DFT results

* Ag₂Cu₂Al (space group Immm): PBE calculated energy band gap 0.00 eV
* Mg₂ZnO₃ (space group P-3m1), uniaxial strain ∥ [0001]: -1%: r2SCAN calculated energy band gap 3.71 eV
* HfTiS4 (space group I-4m2), +1.5% biaxial strain in the (100) plane: PBE+SOC calculated energy band gap 0.00 eV
* Sb4GaVSe10 (space group Cm): PW91 (remark: doubtful: the gap is so narrow that the bands may be crossed or inverted) calculated energy band gap 0.13 eV
* wurtzite ZnO (space group P63mc), at 8 GPa: GW (G0W0 from PBE) calculated energy band gap 2.18 eV; vs lab value: ZnO (wurtzite, P63mc) at ambient pressure: band gap = 3.38 eV
* TlBiSe₂ (thallium bismuth selenide) (space group R-3m): PBE calculated energy band gap 0.18 eV
* SiGe (space group P6₃mc), (0001) plane strained biaxially by -4.5%: LDA calculated energy band gap 0.00 eV; vs lab value: Si0.5Ge0.5 (alloy, amorphous): optical gap = 1.45 eV (film, hydrogenated a-Si,Ge:H, about 50 at.% Ge, glow discharge, Tauc plot)
* MnCoPd₂ (space group Pmmm), (100) plane strained biaxially by -1.2%: PBEsol calculated energy band gap 0.00 eV
* lanthanum dititanate pyrochlore, (001) plane strained biaxially by -1%: HSE06 calculated energy band gap 4.46 eV; vs lab value: unstrained La2Ti2O7 (monoclinic perovskite, P21): band gap = 3.8 eV
* orthorhombic perovskite barium titanium oxide, uniaxial strain ∥ [010]: +3%: r2SCAN0 calculated energy band gap 4.92 eV; vs lab value: unstrained BaTiO3 (tetragonal, P4mm): band gap = 3.3 eV
* CrSi2-type WAl2 (space group P6222): LDA calculated energy band gap 0.00 eV
* CsNbWO₆ (space group Imma), under biaxial strain of +4.5% in the (100) plane, other dimensions fixed: LDA calculated energy band gap 2.49 eV; vs lab value: unstrained CsNbWO6 (alloy, Fd-3m): band gap = 3.5 eV (diffuse reflectance)
* HfSn3O8 (space group Fmm2), at 3 GPa: HSE06@PBE calculated energy band gap 4.60 eV
* MoCrS₄ (space group P-6m2), (0001) plane strained biaxially by +1.2%: HSEsol calculated energy band gap 0.44 eV
* ZrCrNbN₃ (space group Imm2): PBEsol calculated energy band gap 0.00 eV
* Ca₄CCl₄ (space group I4/mmm): PBE calculated energy band gap 0.85 eV